{"compound": "NiCoTe2", "space_group": "P-3m1", "system": "+2% [0001] uniaxial strain", "method": "GGA-PBEsol", "V/N [Å³ per atom]": 17.8}
{"compound": "CrMoO6", "space_group": "P4/mbm", "method": "PET-OMat-S (machine-learned potential)", "V/N [Å³ per atom]": 13.1}
{"compound": "PbSnNa2I6", "space_group": "P4/m", "method": "GGA-PBE", "V/N [Å³ per atom]": 45.6}
{"compound": "tetragonal perovskite TiBaO3", "system": "pressure: 8 GPa", "experimental value": "TiBaO3 (P4mm) at ambient pressure: volume 12.85 Å³/atom (diffraction)", "method": "GGA-PBEsol", "V/N [Å³ per atom]": 12.0}
{"compound": "TaLiO3", "space_group": "C2/c", "system": "-2% (100) biaxial strain", "experimental value": "unstrained TaLiO3 (R3c): volume 10.57 Å³/atom (293 K, diffraction)", "method": "GGA-PBE", "V/N [Å³ per atom]": 12.1}
{"compound": "AlB2-type HfB2", "space_group": "P6/mmm", "experimental value": "volume 9.90 Å³/atom (diffraction)", "method": "r²SCAN", "V/N [Å³ per atom]": 9.9}
{"compound": "NaPb3", "space_group": "Pm-3m", "experimental value": "volume 29.13 Å³/atom (diffraction)", "method": "LDA", "V/N [Å³ per atom]": 26.8}
{"compound": "GeC", "space_group": "I-4m2", "method": "PET-OMat-S (machine-learned potential)", "V/N [Å³ per atom]": 12.5}
{"compound": "MgHgPtGd", "space_group": "F-43m", "method": "PET-OMat-S (machine-learned potential)", "V/N [Å³ per atom]": 21.5}
{"compound": "Ta2O5", "space_group": "Pbam", "experimental value": "Ta2O5 (Pmmm): volume 12.73 Å³/atom (diffraction)", "method": "SevenNet-l3i5+D3(BJ) (machine-learned potential)", "V/N [Å³ per atom]": 17.0}
{"compound": "corundum-type Ti2O3", "space_group": "R-3c", "system": "+1% biaxial strain in the (10-10) plane", "experimental value": "unstrained Ti2O3 (R-3c): volume 10.53 Å³/atom (diffraction)", "method": "GGA-PBE", "V/N [Å³ per atom]": 10.7}
{"compound": "Al4CoRh2Ru", "space_group": "P4mm", "method": "GGA-PBE", "V/N [Å³ per atom]": 13.1}
{"compound": "VGeSi", "space_group": "Fdd2", "system": "+0.75% [100] uniaxial strain", "method": "r²SCAN", "V/N [Å³ per atom]": 13.6}
{"compound": "Sn2NiAu", "space_group": "P3m1", "method": "GGA-PBEsol", "V/N [Å³ per atom]": 19.3}
{"compound": "Zr2Pb4Sb2O13", "space_group": "Imm2", "system": "pressure: 9 GPa", "method": "PET-MAD-S 1.6 (machine-learned potential)", "V/N [Å³ per atom]": 13.7}
{"compound": "Mo4As3P", "space_group": "C2", "system": "+0.5% (100) biaxial strain", "method": "PET-OMat-S (machine-learned potential)", "V/N [Å³ per atom]": 16.0}
{"compound": "AlTl3", "space_group": "P-6m2", "system": "pressure: 2 GPa", "method": "GGA-PBE", "V/N [Å³ per atom]": 26.5}
{"compound": "GaTi6BSb", "space_group": "P-6", "system": "+1% [0001] uniaxial strain", "method": "MACE-MPA-0 (machine-learned potential)", "V/N [Å³ per atom]": 16.1}
{"compound": "AlCu2Co", "space_group": "P2/m", "method": "GGA-PBE", "V/N [Å³ per atom]": 12.0}
{"compound": "Nb3TaTe8", "space_group": "P2/m", "method": "PBE+D3(BJ)", "V/N [Å³ per atom]": 25.6}
{"compound": "Al2Cu9W", "space_group": "P-3m1", "system": "pressure: 2.5 GPa", "method": "MACE-MPA-0 (machine-learned potential)", "V/N [Å³ per atom]": 12.4}
{"compound": "Ag2Se", "space_group": "I4/mmm", "experimental value": "Ag2Se (P212121): volume 19.80 Å³/atom (diffraction)", "method": "PBE+D3(BJ)", "V/N [Å³ per atom]": 21.1}
{"compound": "Ag6SiMoO8", "space_group": "R3", "system": "+0.75% (10-10) biaxial strain", "method": "PET-OMat-S (machine-learned potential)", "V/N [Å³ per atom]": 16.0}
{"compound": "Al2RuRh", "space_group": "P4/mmm", "method": "PET-OMat-S (machine-learned potential)", "V/N [Å³ per atom]": 13.5}